Relaxed structures from a DFT study of Nb on Mg's site in MgF2 (P42/mnm)

They can include metastable forms and reference structures, such as a clean host or a free molecule. Learned potentials proposed many of the starting structures, and made any amorphous part.

A periodic cell (F128Mg63Nb, charge +3), relaxed in r2SCAN with forces of up to 0.26 eV/Å left:
192
Lattice="-9.2388 -9.2388 0 9.2388 -9.2388 0 0 -9.2388 12.1788" pbc="T T T"
F -1.368 -15.328 0.004
Mg -0.014 -13.836 0.004
Mg 4.612 -13.844 0.004
F -3.228 -12.484 0.005
F 1.399 -12.473 0.004
F 6.055 -12.422 0.005
F -1.446 -10.621 0.004
F 3.227 -10.641 0.003
F -6.624 -10.278 0.009
Nb -8.804 -9.647 0.001
Mg -0.015 -9.228 0.004
Mg 4.593 -9.229 0.004
Mg -4.61 -9.117 0.004
F -7.799 -8.004 0.004
F 6.086 -7.876 0.004
F -3.244 -7.783 0.004
F 1.377 -7.8 0.004
F -6.048 -6.05 0.004
F -1.445 -5.985 0.004
F 3.231 -6.011 0.004
Mg 4.663 -4.671 0.003
Mg -0.103 -4.611 0.003
F 1.105 -2.764 0.002
F -1.18 -1.451 0.004
F -0.657 -17.807 1.272
F -5.528 -12.948 1.449
Mg -2.36 -16.123 1.517
F -3.719 -14.765 1.541
F 0.9 -14.809 1.497
F -0.946 -12.98 1.524
F 3.711 -12.952 1.526
Mg -2.334 -11.541 1.515
Mg 2.297 -11.54 1.516
F -3.857 -10.191 1.467
F 0.897 -10.143 1.506
F 5.567 -10.14 1.497
F -5.589 -8.312 1.533
F -0.935 -8.307 1.503
F 3.735 -8.297 1.523
Mg -2.323 -6.909 1.535
Mg 2.294 -6.91 1.515
F -3.733 -5.506 1.534
F 0.942 -5.397 1.477
F -0.929 -3.654 1.543
Mg 2.382 -16.053 1.625
Mg 6.818 -11.618 1.628
Mg -6.861 -11.662 1.672
F -8.315 -10.227 1.787
F -3.126 -17.137 3.007
F 1.355 -17.081 3.017
F -1.343 -15.362 3.007
Mg -0.009 -13.864 3.043
F 1.398 -12.48 3.018
F -3.264 -12.441 3.019
F -1.445 -10.616 3.013
F 3.236 -10.642 3.019
F 7.823 -10.59 3.029
Mg -0.019 -9.224 3.005
Mg 4.618 -9.234 3.044
F -3.25 -7.832 3.026
F 1.374 -7.801 3.015
F -1.418 -5.995 3.034
F 3.197 -5.979 3.02
F 3.217 -15.238 3.129
Mg -4.628 -13.854 3.064
Mg 4.603 -13.845 3.087
F -7.852 -12.461 3.099
F 5.993 -12.458 3.128
F -6.044 -10.635 3.075
Mg -4.625 -9.233 3.071
Mg -0.018 -4.627 3.077
Mg -0.059 -18.427 3.264
F -3.714 -14.769 4.542
F -0.944 -12.966 4.536
Mg -2.326 -11.543 4.542
Mg 2.301 -11.546 4.532
F 0.903 -10.148 4.501
F -0.932 -8.314 4.519
F 3.721 -8.299 4.539
Mg 2.299 -6.917 4.544
F 0.895 -19.382 4.641
F 3.669 -17.575 4.569
Mg -2.333 -16.153 4.596
Mg 2.292 -16.165 4.631
F 0.884 -14.788 4.562
F 5.517 -14.766 4.581
F -5.543 -12.935 4.559
F 3.694 -12.941 4.59
F 8.325 -12.915 4.573
Mg 6.915 -11.536 4.634
F -3.731 -10.143 4.572
F 5.539 -10.129 4.566
Mg -2.329 -6.922 4.565
F 0.894 -5.52 4.579
F -0.941 -17.545 4.686
Mg -6.938 -11.547 4.657
F 1.375 -12.453 6.05
Mg -0.005 -9.238 5.986
F 1.376 -21.691 6.136
F -1.403 -19.872 6.132
F 3.206 -19.86 6.134
Mg 4.604 -18.463 6.105
F -3.249 -17.062 6.102
F 1.388 -17.087 6.128
F 5.993 -17.064 6.085
F -6.027 -15.251 6.063
F 3.209 -15.253 6.124
F -1.424 -15.24 6.102
F 7.816 -15.239 6.083
Mg -4.626 -13.855 6.086
Mg -0.023 -13.851 6.079
Mg 4.61 -13.857 6.102
Mg 9.217 -13.85 6.108
F -3.232 -12.455 6.06
F 6.005 -12.457 6.126
F -1.399 -10.631 6.057
F 3.205 -10.621 6.051
Mg 4.602 -9.224 6.081
F 1.391 -7.846 6.058
Mg -0.008 -18.479 6.201
Mg 2.302 -11.548 7.53
F 0.899 -10.141 7.545
F -0.935 -8.302 7.503
F -0.944 -22.206 7.65
Mg -2.328 -20.784 7.645
F -3.734 -19.384 7.614
F -5.571 -17.575 7.619
F 3.72 -17.541 7.648
Mg -6.946 -16.164 7.555
Mg -2.329 -16.161 7.622
Mg 2.297 -16.159 7.643
Mg 6.908 -16.152 7.591
F -8.354 -14.788 7.623
F -3.719 -14.764 7.606
F 0.893 -14.761 7.607
F 5.524 -14.772 7.644
F -5.542 -12.938 7.598
F -0.916 -12.917 7.612
F 3.693 -12.938 7.629
Mg -2.321 -11.536 7.553
F -3.699 -10.13 7.621
Mg 2.301 -20.785 7.655
F 0.902 -19.388 7.686
F -0.934 -17.554 7.669
Mg -0.056 -9.189 8.924
Mg -0.008 -23.103 9.144
Mg -4.626 -18.473 9.116
Mg 4.619 -18.475 9.143
F -6.02 -15.237 9.058
Mg -0.021 -13.866 9.108
Mg 4.61 -13.857 9.122
Mg -4.634 -13.844 9.1
F -3.245 -12.457 9.06
F 1.383 -12.46 9.086
F 3.196 -10.639 9.113
F -3.263 -21.684 9.168
F 1.4 -21.721 9.168
F -1.447 -19.857 9.174
F 3.236 -19.881 9.167
Mg -0.022 -18.465 9.181
F -7.882 -17.079 9.168
F -3.253 -17.07 9.161
F 6.115 -17.139 9.178
F 1.372 -17.042 9.171
F 7.896 -15.36 9.18
F -1.417 -15.237 9.153
F 3.196 -15.22 9.166
F -1.412 -10.592 9.158
F 0.93 -10.221 10.401
Mg 2.374 -11.666 10.515
Mg -6.857 -16.053 10.561
F 5.519 -14.768 10.646
F -0.932 -12.894 10.642
Mg -2.42 -11.618 10.561
F 0.899 -24.049 10.691
F -0.944 -22.219 10.664
F 3.712 -22.191 10.661
Mg -2.334 -20.782 10.673
Mg 2.297 -20.78 10.669
F -3.855 -19.429 10.719
F 0.896 -19.383 10.68
F 5.568 -19.378 10.691
F -5.59 -17.552 10.654
F -0.936 -17.547 10.684
F 3.736 -17.537 10.663
Mg -2.323 -16.149 10.652
Mg 2.294 -16.149 10.671
Mg 6.881 -16.125 10.67
F -3.731 -14.743 10.653
F 0.942 -14.635 10.707
F 3.71 -12.95 10.737
F 8.579 -17.806 10.915

A periodic cell (F52Mg25Nb, charge +3), relaxed in r2SCAN with forces of up to 0.34 eV/Å left:
78
Lattice="9.2388 0 -3.0447 0 4.6194 -9.1341 4.6194 9.2388 0" pbc="T T T"
F 8.32 5.495 -10.795
F 10.174 8.267 -10.679
F 10.137 12.931 -10.671
Mg 6.771 7.048 -10.644
F 8.358 10.047 -10.613
Mg 11.398 11.442 -10.56
F 6.006 6.019 -9.165
F 10.58 5.995 -9.204
F 7.862 7.742 -9.163
Mg 4.569 9.289 -9.154
F 7.768 12.479 -9.152
F 12.44 12.498 -9.202
Mg 4.623 4.619 -9.143
F 1.344 5.937 -9.141
F 3.196 7.832 -9.147
Mg 9.274 9.116 -9.11
F 10.59 10.594 -9.054
F 5.947 10.76 -9.144
Nb 4.624 13.822 -9.137
Mg 9.21 4.618 -8.903
F 3.649 5.53 -7.657
F 5.518 8.373 -7.681
F 12.936 10.209 -7.696
F 0.869 3.746 -7.646
F 5.493 3.704 -7.614
Mg 6.892 6.934 -7.598
Mg 11.526 6.925 -7.61
F 10.157 8.28 -7.575
F 8.349 10.038 -7.625
F 3.66 10.185 -7.642
Mg 7.068 11.426 -7.613
Mg 11.507 11.564 -7.581
F 8.251 5.491 -7.524
Mg 2.423 7.022 -7.54
F 10.581 5.968 -6.15
Mg 4.634 9.272 -6.158
F 3.173 3.239 -6.133
Mg 4.572 4.653 -6.112
F 5.957 6.048 -6.102
F 7.848 7.812 -6.088
Mg 9.243 9.195 -6.06
F 5.995 10.689 -6.148
F 7.821 3.156 -6.028
Mg 9.179 4.576 -6.014
F 3.227 7.883 -6.035
F 10.642 10.607 -6.046
Mg 2.301 2.296 -4.595
Mg 6.753 2.417 -4.555
F 5.468 3.801 -4.565
F 3.655 5.575 -4.604
Mg 11.381 6.826 -4.644
Mg 6.916 6.919 -4.591
F 5.554 8.361 -4.646
F 8.306 10.141 -4.57
F 0.87 3.651 -4.489
F 10.148 3.663 -4.527
F 8.3 5.498 -4.507
F 10.164 8.324 -4.514
F 8.314 0.879 -4.439
Mg 4.59 9.247 -3.274
F 3.223 3.255 -3.121
Mg 4.55 4.724 -3.079
F 1.36 1.368 -2.981
F 5.997 1.402 -3.026
F 7.824 3.153 -3.035
Mg 9.23 4.57 -3.03
F 10.616 6.019 -3.03
F 5.962 6.1 -3.021
F 7.806 7.832 -3.022
F 3.219 7.873 -2.973
F 12.515 7.858 -3.044
Mg 9.187 9.237 -3.038
Mg 2.408 2.412 -1.616
F 5.461 3.817 -1.552
F 3.663 0.917 -1.508
F 3.633 5.58 -1.516
Mg 7.047 6.8 -1.549
F 5.489 8.368 -1.487

A periodic cell (F128Mg63Nb, charge +3), relaxed in r2SCAN with forces of up to 0.20 eV/Å left:
192
Lattice="-9.2388 -9.2388 0 9.2388 -9.2388 0 0 -9.2388 12.1788" pbc="T T T"
F -1.364 -15.341 0.001
Mg 4.617 -13.858 0.001
Mg 0.002 -13.846 0.001
F -3.227 -12.467 0.001
F 1.421 -12.494 0.001
F 6.038 -12.434 0.002
F 3.25 -10.665 0.001
F -6.14 -10.574 0.002
F -1.409 -10.646 0.001
Mg -4.608 -9.227 0.001
Mg -0.002 -9.238 0.001
Mg 4.598 -9.242 0.001
F -7.876 -7.919 0.002
F 6.092 -7.875 0.001
F -3.256 -7.811 0.001
F 1.4 -7.827 0.001
F -6.042 -6.044 0.001
F -1.426 -5.982 0.002
F 3.227 -6.014 0.001
Mg -0.015 -4.625 0.001
Mg 4.625 -4.627 0.001
F 1.328 -3.087 0.001
F -1.321 -1.367 0.001
F -0.883 -17.6 1.402
Mg -2.412 -16.07 1.539
F 0.905 -14.836 1.501
F -3.737 -14.741 1.521
F -5.503 -12.979 1.51
F -0.928 -12.997 1.519
F 3.722 -12.966 1.532
Mg 2.31 -11.553 1.519
Mg -2.312 -11.549 1.516
F -3.763 -10.166 1.514
F 0.917 -10.157 1.5
F -8.355 -10.119 1.496
F 5.592 -10.143 1.5
F -5.595 -8.33 1.508
F -0.923 -8.319 1.5
F 3.749 -8.313 1.519
Mg -2.315 -6.923 1.52
Mg 2.306 -6.925 1.516
F -3.727 -5.512 1.533
F 0.928 -5.468 1.513
F -0.913 -3.642 1.507
Mg 2.424 -16.052 1.626
Mg -6.823 -11.653 1.551
Mg 6.806 -11.661 1.628
F -3.154 -17.113 3.022
F 1.353 -17.114 2.984
F -1.365 -15.331 3.023
F -3.231 -12.463 3.026
F 1.413 -12.493 3.023
F -7.872 -12.393 3.027
F 3.251 -10.656 3.023
F -6.08 -10.608 3.029
F -1.406 -10.641 3.021
F 7.871 -10.594 2.983
Mg -0.003 -9.237 2.995
F -3.254 -7.822 3.024
F 1.397 -7.83 3.02
F -1.417 -5.985 3.024
F 3.222 -6.009 3.026
F 3.227 -15.249 3.141
Mg -4.621 -13.858 3.068
Mg -0.002 -13.864 3.051
Mg 4.616 -13.858 3.092
F 6.005 -12.466 3.142
Mg -4.621 -9.239 3.054
Mg 4.619 -9.237 3.051
Mg -0.002 -4.614 3.053
Mg -0.006 -18.474 3.312
Mg -2.313 -11.55 4.537
Mg 2.313 -11.555 4.545
F 0.919 -10.157 4.499
F -0.922 -8.318 4.501
Mg -2.317 -6.922 4.548
Mg 2.309 -6.925 4.537
F 3.668 -17.586 4.559
Mg -2.325 -16.156 4.608
Mg 2.301 -16.173 4.635
F -3.706 -14.773 4.551
F 0.89 -14.806 4.56
F 5.529 -14.769 4.587
F -0.921 -12.967 4.554
F -5.537 -12.943 4.551
F 3.705 -12.948 4.588
F 8.344 -12.907 4.559
Mg -6.918 -11.56 4.613
Mg 6.931 -11.541 4.636
F -3.727 -10.155 4.559
F 5.563 -10.129 4.559
F 3.724 -8.319 4.555
F 0.915 -5.509 4.557
F 0.92 -19.4 4.674
F -0.927 -17.556 4.678
Mg -0.001 -9.239 5.962
F 1.398 -21.704 6.113
F -1.393 -19.87 6.125
F 3.226 -19.878 6.114
Mg 4.617 -18.476 6.092
F -3.231 -17.075 6.112
F 1.388 -17.087 6.125
F -6.021 -15.258 6.059
F 3.217 -15.259 6.123
F -1.404 -15.249 6.111
Mg -4.62 -13.858 6.08
Mg -0.003 -13.857 6.09
Mg 4.617 -13.859 6.101
Mg 9.236 -13.857 6.092
F -3.221 -12.457 6.058
F 1.397 -12.465 6.068
F 6.017 -12.458 6.123
F -1.392 -10.63 6.056
F 3.225 -10.639 6.067
Mg 4.616 -9.237 6.09
F -3.231 -7.836 6.069
F 1.39 -7.847 6.056
F -1.405 -6.009 6.07
Mg -0.002 -18.478 6.22
Mg -6.937 -16.173 7.546
Mg -2.307 -11.541 7.546
F 0.921 -10.158 7.508
F -0.925 -8.315 7.504
F -0.921 -22.207 7.627
Mg -2.314 -20.791 7.644
Mg 2.313 -20.794 7.636
F -3.727 -19.395 7.623
F -5.569 -17.586 7.623
F 3.723 -17.559 7.626
Mg -2.317 -16.161 7.634
Mg 2.308 -16.165 7.644
Mg 6.914 -16.155 7.573
F -8.348 -14.806 7.621
F -3.71 -14.768 7.594
F 5.532 -14.774 7.631
F 0.914 -14.75 7.624
F -5.533 -12.948 7.594
F -0.894 -12.908 7.622
F 3.702 -12.943 7.63
Mg 2.32 -11.56 7.569
F -3.675 -10.129 7.622
F 0.918 -19.397 7.682
F -0.923 -17.558 7.681
Mg -0.006 -9.234 8.87
F -6.011 -15.248 9.04
F -3.233 -12.466 9.04
Mg -0.002 -23.104 9.131
Mg -4.621 -18.478 9.128
Mg 4.619 -18.477 9.13
Mg -4.621 -13.857 9.089
Mg -0.003 -13.853 9.128
Mg 4.617 -13.858 9.113
F -3.231 -21.703 9.155
F 1.414 -21.733 9.158
F -1.407 -19.881 9.161
F 3.251 -19.895 9.158
Mg -0.003 -18.477 9.186
F -7.884 -17.114 9.197
F -3.254 -17.061 9.157
F 1.397 -17.07 9.161
F 6.084 -17.113 9.158
F 7.874 -15.331 9.159
F -1.416 -15.224 9.157
F 3.222 -15.248 9.155
F 1.367 -12.394 9.153
F -1.366 -10.594 9.198
F 3.159 -10.609 9.154
F 3.723 -22.204 10.649
Mg -6.815 -16.053 10.554
Mg 6.826 -16.07 10.642
F -3.726 -14.75 10.648
Mg -2.432 -11.662 10.555
Mg 2.415 -11.652 10.63
F 0.905 -24.076 10.681
F -0.928 -22.236 10.663
Mg -2.312 -20.79 10.665
Mg 2.31 -20.793 10.662
F -3.763 -19.406 10.668
F 0.917 -19.395 10.68
F 5.592 -19.383 10.681
F -5.595 -17.57 10.674
F -0.922 -17.558 10.681
F 3.749 -17.553 10.662
Mg -2.315 -16.162 10.661
Mg 2.306 -16.165 10.665
F 0.928 -14.708 10.668
F 5.502 -14.741 10.66
F 3.735 -12.978 10.672
F -0.913 -12.882 10.674
F 0.885 -10.118 10.687
F 8.356 -17.601 10.777
Nb 0.035 -9.276 12.177

A periodic cell (F52Mg25Nb, charge +3), relaxed in r2SCAN with forces of up to 0.23 eV/Å left:
78
Lattice="9.2388 0 -3.0447 0 4.6194 -9.1341 4.6194 9.2388 0" pbc="T T T"
F 8.373 5.488 -10.799
F 10.188 8.272 -10.669
F 10.135 12.934 -10.654
Mg 6.794 7.059 -10.638
F 8.384 10.069 -10.592
Mg 11.41 11.453 -10.542
F 6.046 6.02 -9.155
F 10.605 6.007 -9.189
F 7.882 7.748 -9.157
F 12.438 12.523 -9.185
Mg 4.641 4.641 -9.129
F 1.404 5.911 -9.119
F 3.206 7.848 -9.134
Mg 9.297 9.12 -9.094
Mg 4.579 9.304 -9.142
F 5.939 10.81 -9.132
F 7.738 12.533 -9.136
Nb 4.702 13.771 -9.121
F 10.614 10.595 -9.039
Mg 9.21 4.649 -8.9
F 5.535 8.386 -7.676
F 12.963 10.229 -7.688
F 0.893 3.729 -7.576
F 5.499 3.706 -7.603
F 3.687 5.556 -7.638
Mg 11.548 6.935 -7.597
Mg 6.913 6.955 -7.585
F 10.172 8.282 -7.558
F 8.374 10.063 -7.622
F 3.68 10.205 -7.627
Mg 7.091 11.437 -7.592
Mg 11.526 11.574 -7.572
F 8.27 5.516 -7.504
Mg 2.442 7.034 -7.523
F 3.195 3.255 -6.117
Mg 4.597 4.667 -6.096
F 10.609 5.97 -6.136
F 5.986 6.058 -6.089
F 7.854 7.838 -6.071
Mg 9.261 9.21 -6.052
Mg 4.653 9.282 -6.148
F 6.03 10.683 -6.132
F 7.84 3.164 -6.014
Mg 9.201 4.584 -6.008
F 3.242 7.901 -6.02
F 10.678 10.608 -6.029
Mg 2.315 2.313 -4.581
F 5.484 3.801 -4.552
F 3.687 5.59 -4.587
Mg 11.4 6.841 -4.633
Mg 6.935 6.931 -4.576
F 5.561 8.366 -4.629
F 8.333 10.165 -4.56
Mg 6.781 2.422 -4.535
F 0.878 3.664 -4.493
F 10.161 3.667 -4.512
F 8.33 5.515 -4.499
F 10.175 8.333 -4.502
F 8.362 0.878 -4.38
Mg 4.601 9.268 -3.261
F 3.235 3.279 -3.112
Mg 4.576 4.731 -3.062
F 1.377 1.386 -2.971
F 6.023 1.406 -3.009
F 7.838 3.178 -3.02
Mg 9.25 4.586 -3.015
F 10.641 6.03 -3.018
F 5.996 6.094 -3.009
F 3.229 7.893 -2.96
F 7.823 7.851 -3.01
F 12.546 7.851 -3.029
Mg 9.205 9.254 -3.029
Mg 2.429 2.429 -1.608
F 3.693 0.94 -1.499
F 5.48 3.825 -1.529
F 3.656 5.597 -1.507
Mg 7.07 6.812 -1.542
F 5.515 8.367 -1.532

A periodic cell (F128Mg63Nb, charge +3), relaxed in r2SCAN with forces of up to 0.31 eV/Å left:
192
Lattice="-9.2388 -9.2388 0 9.2388 -9.2388 0 0 -9.2388 12.1788" pbc="T T T"
F -7.858 -7.94 -0.001
F -0.868 -17.615 1.362
Mg -2.408 -16.075 1.529
F 0.9 -14.833 1.493
F -3.738 -14.743 1.52
F -5.506 -12.976 1.496
F -0.931 -12.991 1.515
F 3.717 -12.961 1.526
Mg -2.316 -11.546 1.51
Mg 2.304 -11.548 1.513
F -3.774 -10.166 1.504
F 0.911 -10.151 1.495
F -8.356 -10.124 1.538
F 5.585 -10.14 1.493
F -5.596 -8.325 1.506
F -0.927 -8.314 1.494
F 3.742 -8.308 1.514
Mg -2.32 -6.919 1.515
Mg 2.3 -6.92 1.51
F -3.733 -5.509 1.527
F 0.926 -5.457 1.502
F -0.92 -3.637 1.504
Mg 2.418 -16.048 1.621
Mg -6.824 -11.651 1.552
Mg 6.799 -11.657 1.623
F -3.152 -17.116 3.014
F 1.347 -17.105 2.982
F -1.364 -15.334 3.015
Mg -0.006 -13.862 3.044
F -3.237 -12.458 3.019
F 1.409 -12.49 3.017
F -7.872 -12.396 3.024
F 3.246 -10.652 3.017
F -6.077 -10.609 3.026
F -1.414 -10.634 3.014
F 7.859 -10.587 2.981
Mg -4.623 -9.235 3.049
Mg -0.008 -9.232 2.99
Mg 4.614 -9.233 3.043
F -3.256 -7.819 3.019
F 1.39 -7.823 3.013
F -1.422 -5.981 3.018
F 3.215 -6.002 3.019
Mg -0.008 -4.611 3.048
F 3.221 -15.244 3.135
Mg -4.625 -13.855 3.061
Mg 4.61 -13.854 3.086
F 5.998 -12.463 3.137
Mg -0.019 -18.462 3.305
F -3.711 -14.77 4.544
F -0.927 -12.964 4.546
F -5.541 -12.938 4.546
Mg 2.308 -11.551 4.539
Mg -2.318 -11.546 4.532
F 0.914 -10.153 4.492
F -0.926 -8.313 4.496
F 3.719 -8.313 4.547
Mg -2.322 -6.918 4.543
Mg 2.304 -6.92 4.531
F 3.665 -17.582 4.553
Mg -2.331 -16.151 4.601
Mg 2.296 -16.17 4.63
F 0.886 -14.801 4.555
F 5.523 -14.766 4.58
F 3.699 -12.944 4.583
F 8.339 -12.902 4.554
Mg -6.924 -11.555 4.609
Mg 6.925 -11.536 4.63
F -3.73 -10.15 4.554
F 5.556 -10.126 4.554
F 0.909 -5.506 4.553
F 0.912 -19.394 4.663
F -0.934 -17.55 4.676
Mg -0.005 -9.235 5.956
F 1.386 -7.843 6.05
F 1.391 -21.698 6.109
F -1.399 -19.866 6.121
F 3.219 -19.872 6.109
Mg 4.611 -18.471 6.087
F -3.238 -17.07 6.105
F 1.384 -17.084 6.12
F 6.002 -17.07 6.065
F -6.026 -15.254 6.053
F 3.211 -15.255 6.118
F -1.41 -15.243 6.104
F 7.828 -15.243 6.065
Mg -4.626 -13.854 6.074
Mg -0.009 -13.853 6.083
Mg 4.612 -13.856 6.096
Mg 9.229 -13.852 6.086
F -3.226 -12.454 6.052
F 1.391 -12.46 6.062
F 6.011 -12.455 6.117
F -1.396 -10.627 6.05
F 3.219 -10.634 6.061
Mg 4.61 -9.232 6.083
Mg -0.007 -18.475 6.213
Mg -6.942 -16.168 7.54
Mg -2.313 -11.537 7.54
F 0.915 -10.154 7.505
F -0.931 -8.31 7.494
F -0.928 -22.204 7.624
Mg -2.32 -20.787 7.638
Mg 2.308 -20.789 7.631
F -3.733 -19.39 7.616
F -5.574 -17.581 7.616
F 3.72 -17.553 7.622
Mg -2.322 -16.157 7.627
Mg 2.303 -16.161 7.639
Mg 6.91 -16.152 7.569
F -8.353 -14.8 7.614
F -3.715 -14.764 7.589
F 5.528 -14.771 7.626
F 0.908 -14.747 7.617
F -5.538 -12.943 7.588
F -0.899 -12.903 7.616
F 3.697 -12.94 7.624
Mg 2.315 -11.555 7.561
F -3.681 -10.126 7.615
F 0.912 -19.393 7.677
F -0.928 -17.554 7.674
Mg -0.015 -9.225 8.865
F -6.016 -15.243 9.034
F -3.239 -12.462 9.033
Mg -0.006 -23.102 9.127
Mg -4.625 -18.474 9.121
Mg 4.616 -18.473 9.126
Mg -4.627 -13.853 9.084
Mg -0.008 -13.851 9.12
Mg 4.613 -13.856 9.109
F 1.366 -12.397 9.145
F 3.161 -10.609 9.144
F -3.238 -21.698 9.151
F 1.409 -21.729 9.152
F -1.415 -19.875 9.156
F 3.245 -19.89 9.152
Mg -0.01 -18.473 9.18
F -7.89 -17.104 9.188
F -3.257 -17.058 9.151
F 1.39 -17.064 9.156
F 6.087 -17.116 9.155
F 7.875 -15.334 9.156
F -1.421 -15.222 9.151
F 3.215 -15.242 9.151
F -1.377 -10.587 9.19
Mg -6.821 -16.048 10.547
Mg -2.439 -11.656 10.548
F 3.717 -22.2 10.643
Mg 6.83 -16.075 10.642
F -3.731 -14.747 10.642
Mg 2.413 -11.65 10.617
F 0.884 -10.12 10.633
F 0.9 -24.073 10.678
F -0.931 -22.23 10.656
Mg -2.317 -20.786 10.66
Mg 2.304 -20.788 10.656
F -3.776 -19.407 10.666
F 0.911 -19.391 10.675
F 5.584 -19.379 10.677
F -5.597 -17.564 10.664
F -0.927 -17.553 10.676
F 3.742 -17.549 10.655
Mg -2.32 -16.158 10.655
Mg 2.3 -16.16 10.66
F 0.926 -14.697 10.666
F 5.501 -14.744 10.651
F 3.733 -12.976 10.674
F -0.921 -12.879 10.663
F 8.368 -17.61 10.811
F -1.374 -24.566 12.176
Mg -0.004 -23.081 12.175
Mg 4.611 -23.093 12.174
F -3.229 -21.706 12.175
F 1.416 -21.728 12.174
F 6.034 -21.67 12.175
F -1.416 -19.879 12.174
F 3.243 -19.898 12.174
F -6.176 -19.787 12.175
Mg -4.615 -18.456 12.175
Mg -0.008 -18.472 12.174
Mg 4.592 -18.475 12.174
F 1.393 -17.059 12.175
F 6.081 -17.108 12.175
F -3.259 -17.046 12.174
F -6.047 -15.281 12.174
F -1.432 -15.217 12.174
F 3.223 -15.25 12.174
Mg -0.026 -13.856 12.174
Mg 4.63 -13.872 12.174
F 1.3 -12.288 12.174
F -1.309 -10.621 12.174
Nb 0.079 -9.322 12.169

A periodic cell (F52Mg25Nb, charge +3), relaxed in HSE06 with forces of up to 0.18 eV/Å left:
78
Lattice="9.2388 0 -3.0447 0 4.6194 -9.1341 4.6194 9.2388 0" pbc="T T T"
F 10.228 8.297 -10.654
F 8.329 9.977 -10.679
F 10.201 12.975 -10.63
Mg 6.723 6.942 -10.509
Mg 11.52 11.522 -10.538
F 8.167 5.383 -10.44
F 10.616 6.005 -9.18
Mg 4.626 4.582 -9.09
F 1.414 6.029 -9.115
F 7.856 7.738 -9.148
F 3.263 7.835 -9.122
Mg 9.264 9.142 -9.097
Mg 4.636 9.286 -9.116
F 10.603 10.611 -9.1
F 6.002 10.714 -9.119
F 7.847 12.431 -9.137
F 12.52 12.422 -9.1
F 5.961 6.018 -9.034
Mg 9.289 4.566 -8.91
F 0.784 3.95 -7.818
F 5.539 3.691 -7.572
F 3.679 5.505 -7.609
Mg 11.536 6.907 -7.597
F 10.16 8.279 -7.579
F 5.564 8.365 -7.623
F 8.308 10.041 -7.615
F 3.706 10.191 -7.625
F 12.969 10.154 -7.624
Mg 7.033 11.478 -7.611
Mg 11.545 11.524 -7.592
F 8.307 5.471 -7.517
Mg 6.934 6.916 -7.534
Mg 2.481 7.016 -7.51
F 3.195 3.235 -6.107
Mg 4.611 4.633 -6.078
F 10.601 5.994 -6.072
Mg 9.222 9.178 -6.072
Mg 4.659 9.281 -6.119
F 10.57 10.616 -6.118
F 5.986 10.744 -6.123
F 7.832 3.138 -5.994
Mg 9.207 4.574 -5.992
F 6.011 6.013 -6.04
F 7.897 7.752 -6.025
F 3.274 7.871 -6.004
F 12.79 10.007 -4.726
Mg 2.333 2.287 -4.561
Mg 6.706 2.313 -4.642
F 3.673 5.532 -4.581
Mg 11.507 6.913 -4.633
F 5.634 8.37 -4.631
F 10.213 3.688 -4.496
F 5.559 3.798 -4.488
Mg 6.945 6.887 -4.531
F 10.204 8.361 -4.524
F 8.341 10.132 -4.543
F 0.934 3.666 -4.439
F 8.298 5.395 -4.41
Mg 4.677 9.183 -3.207
F 3.287 3.24 -3.091
Nb 9.021 0.426 -3.017
F 1.414 1.373 -2.954
F 6.068 1.401 -3.006
F 8.315 2.356 -3.012
Mg 4.571 4.737 -3.037
Mg 9.456 4.69 -2.999
F 10.723 6.133 -3.014
F 5.941 6.154 -2.969
F 3.292 7.794 -3.028
F 7.837 7.811 -2.972
F 12.474 8.114 -3.016
Mg 9.213 9.209 -3.016
Mg 2.468 2.399 -1.589
F 5.554 3.804 -1.555
F 3.74 0.919 -1.489
F 3.683 5.572 -1.467
Mg 7.033 6.817 -1.487
F 5.399 8.57 -1.261

A periodic cell (F52Mg25Nb, charge +2, net moment 1 μB), relaxed in HSE06:
78
Lattice="9.2388 0 -3.0447 0 4.6194 -9.1341 4.6194 9.2388 0" pbc="T T T"
F 10.185 8.29 -10.668
F 10.16 12.931 -10.666
F 8.347 5.504 -10.633
Mg 6.85 6.998 -10.644
F 8.366 10.089 -10.636
Mg 11.454 11.459 -10.577
F 6.03 6.019 -9.15
F 10.64 6.009 -9.176
F 7.855 7.791 -9.151
Mg 4.617 9.266 -9.151
F 7.804 12.486 -9.15
F 12.454 12.466 -9.169
Mg 4.642 4.62 -9.139
F 1.373 5.976 -9.142
F 3.218 7.832 -9.146
Mg 9.265 9.161 -9.114
F 10.621 10.597 -9.079
F 5.994 10.714 -9.145
Mg 9.243 4.612 -8.981
F 5.533 8.351 -7.655
F 12.967 10.184 -7.665
F 0.904 3.724 -7.59
F 5.523 3.706 -7.617
F 3.693 5.537 -7.643
F 8.306 5.507 -7.562
Mg 6.925 6.932 -7.602
F 10.166 8.291 -7.592
F 8.355 10.094 -7.622
F 3.698 10.176 -7.641
Mg 7.03 11.481 -7.616
Mg 11.54 11.553 -7.595
Mg 2.422 7.008 -7.547
F 3.214 3.233 -6.117
F 7.838 3.186 -6.06
Mg 4.614 4.639 -6.105
F 6.011 6.03 -6.097
F 10.622 5.974 -6.137
F 7.861 7.822 -6.088
Mg 9.257 9.213 -6.08
Mg 4.654 9.267 -6.138
F 10.657 10.62 -6.068
F 6.034 10.666 -6.125
Mg 9.217 4.585 -6.047
F 3.25 7.878 -6.048
Mg 2.332 2.299 -4.59
Mg 6.842 2.37 -4.569
F 5.517 3.758 -4.563
F 3.706 5.561 -4.593
Mg 11.45 6.844 -4.638
Mg 2.316 6.926 -4.57
Mg 6.947 6.92 -4.583
F 5.566 8.346 -4.624
F 8.349 10.146 -4.568
F 12.968 10.127 -4.595
F 0.904 3.668 -4.52
F 10.173 3.676 -4.544
F 8.338 5.501 -4.53
F 10.179 8.316 -4.542
Mg 4.628 9.239 -3.204
F 3.25 3.255 -3.106
Mg 4.606 4.692 -3.071
F 1.417 1.386 -3.016
F 6.068 1.367 -3.034
F 7.878 3.139 -3.039
Mg 9.254 4.586 -3.034
F 10.654 6.021 -3.039
F 6.016 6.062 -3.034
F 3.232 7.843 -3.009
F 7.842 7.833 -3.034
F 12.499 7.875 -3.043
Mg 9.229 9.232 -3.046
Mg 2.418 2.394 -1.607
F 5.524 8.349 -1.551
F 3.712 0.921 -1.519
F 5.505 3.764 -1.548
F 3.686 5.563 -1.517
Mg 7.02 6.855 -1.541
Nb 4.627 9.236 -0.003
